We ran LAK on Cs6OBr4 (R-3c) (remark: doubtful) and found that its hole effective mass m_h* harmonically averaged over directions is 7.335 m_0.
When In3Al3AsSb5 (Pmm2) is calculated with MACE-MPA-0+D3(BJ) (machine-learned potential), the elastic-constant Debye temperature T_D is 218.7 K.
We ran HSE06 on half-Heusler PtYSb and found that its calculated energy gap is 0.8 eV. In experiments on it, the band gap is 0.16 eV (high-temperature resistivity).
When AuCuSn2 (Pmma) (+1.5% uniaxial strain along [010]) is calculated with PBE, the average volume per atom is 22 Å³ per atom.
We ran PBE on Sn6Cu5Au (C2/m) (+0.5% strain applied along the [100] axis) and found that its average volume per atom is 20 Å³ per atom.
When AuCuO (Cmme) (at 6 GPa) is calculated with LDA, the average volume per atom is 14 Å³ per atom.
When a sheet of NbTaZr2S4Se4 (isotropic in-plane strain of +0.75%) is calculated with r2SCAN, the mean distance to the closest neighbouring atom is 2.540 Å, the height difference Δz between the highest and lowest atoms is 3.091 Å, the smallest first-neighbour distance of selenium is 2.604 Å and the d_max from Se to its first coordination shell is 2.706 Å.
When Hg2Pb2SeTe3 (Cm) is calculated with PBE, the m_e* is 0.10 m_0.
We ran HSE06@PBE on ZnCd2CaO4 (Pm) (shear strain of +1.2% between the [010] and [001] directions) and found that its calculated energy gap is 2.0 eV.
When Hf2EuNaF11 (I4/m) is calculated with PBE+U, the ΔE_f is -4.0 eV atom⁻¹.
We ran MACE-MPA-0 (machine-learned potential) on Zr2MgO5 (Cmcm) and found that its average volume per atom is 14 Å³ per atom.
We ran PBEsol on Ni3PtGe2Si2 (Pm) (+0.5% strain applied along the [010] axis) and found that its cell length a is 5.311 Å, its unit-cell parameter b is 3.460 Å, its c-axis length is 11.57 Å, its density is 8.948 g/cm3, its mean distance to the closest neighbouring atom is 2.329 Å and its smallest first-neighbour distance of germanium is 2.306 Å.
When TiZrGe4O12 (C2) is calculated with rigid-ion Morse (force field), the incompressibility is 111 GPa.
We ran GW (G0W0@PBE) on ordered In0.5Ga0.5Te (I222) (remark: doubtful: the step to a band edge, which was taken from another method's bands, may not hold here) and found that its calculated energy gap is 0.4 eV.
We ran PBE on CdHF (F-43m) and found that its calculated energy gap is 2.2 eV.
When WVSi4 (C2/m) is calculated with SevenNet-0 (machine-learned potential), the average volume per atom is 13 Å³ per atom.
We ran SevenNet-l3i5 (machine-learned potential) on Zn5CdOTe5 (P3m1) and found that its ΔE_f is -0.5 eV atom⁻¹.
We ran PBE on ordered GaSe0.5S0.5 (Pmn2_1) (under 2 GPa) and found that its average volume per atom is 22 Å³ per atom.
We ran AM05 on AgZr3 (Pm-3m) (biaxially strained by -0.5% in the (001) plane) and found that its lowest zone-center optical phonon frequency (negative if imaginary) is 117.8 cm-1.
We ran r²SCAN+rVV10 on Nb2TiCN2 (P3m1) and found that its calculated energy gap is 0.0 eV.
When BiCo2CuO4 (C2/m) (under 20 GPa) is calculated with LDA (remark: doubtful), the DOS within ~0.2 eV of E_F is 0.295 states/eV per atom.
We ran LDA on AlB2As3 (Amm2) (remark: doubtful: it includes the strain energy of another functional's geometry) and found that its ΔE_f is 0.5 eV atom⁻¹.
We ran PBE on PdNiGeSi (Pm) (+4.5% biaxial strain in the (001) plane) and found that its cell length a is 5.916 Å, its unit-cell parameter b is 3.502 Å, its c-axis length is 5.789 Å, its density is 7.361 g/cm3, its mean distance to the closest neighbouring atom is 2.399 Å and its smallest first-neighbour distance of germanium is 2.448 Å.
We ran PET-OMat-S (machine-learned potential) on ordered AlSb0.25As0.75 (Pmm2) and found that its lowest zone-center optical phonon frequency (negative if imaginary) is 67.55 cm-1.